DFT results

[SCAN+rVV10] Hg2SSe (P3m1): energy relative to the I-42d structure = 9.21 meV/atom
[PET-OMAD-S (machine-learned potential)] Lu₃AlN (#221): energy of formation = -0.9 eV/atom
[HSE06] AuCuIn₂Te₄ (#82): mean electron mass = 0.05 m_e
[r2SCAN] RhCuTe4 (P2/m): lattice constant a = 5.411 Å, lattice constant b = 3.971 Å, lattice constant c = 7.203 Å, density = 7.263 g/cm³, mean distance to the nearest neighbour = 2.622 Å, β of the conventional cell = 91.03 °
[PBEsol] LaSc₂NC₂ (#164), cell parameters taken from LaSc₂NO₂: lowest optical phonon at the zone centre (negative if imaginary) = 110.9 cm⁻¹
[HSE06] Sn₆S₂SeTe₃ (#12), cell parameters taken from Pb₆S₂SeTe₃: calculated smallest direct gap = 0.343 eV
[GLLB-SC] SnGe₅S₂Te₄ (#8): calculated band gap = 0.8 eV
[HSE06] K₂CuGaF₆ (#12): calculated band gap = 4.6 eV
[r2SCAN] L21 Co₂FeAl, -3% biaxial strain parallel to (001): density of states within about 0.2 eV of the Fermi level = 0.261 states/eV per atom, mean Fermi velocity = 6.227 10⁵ m/s, spin polarisation near the Fermi level = 42.44 %, largest spin moment on one atom = 2.922 μB, energy relative to the unstrained cell = 19.25 meV/atom, mean in-plane stress, positive in tension = -9.219 GPa; vs expt.: CoFe0.5Al0.5 (Pm-3m): ordered moment = 2.68 μB (film, 10 nm, for Fe, 300 K, XMCD sum rules)
[r2SCAN+D3(BJ)] CaClI (#12), under uniaxial strain of -3% in the [001] direction: lowest optical phonon at the zone centre (negative if imaginary) = 44.38 cm⁻¹
[SevenNet-l3i5 (machine-learned potential)] Y₂BiO₂ (#139), -2.4% biaxial strain parallel to (100): lowest optical phonon at the zone centre (negative if imaginary) = 62.43 cm⁻¹
[SCAN] MgTe (F-43m), +2.25% shear strain between [001] and [110]: calculated smallest direct gap = 2.984 eV; vs expt.: unstrained MgTe (zincblende, F-43m): band gap = 3.4 eV (direct, low temperature)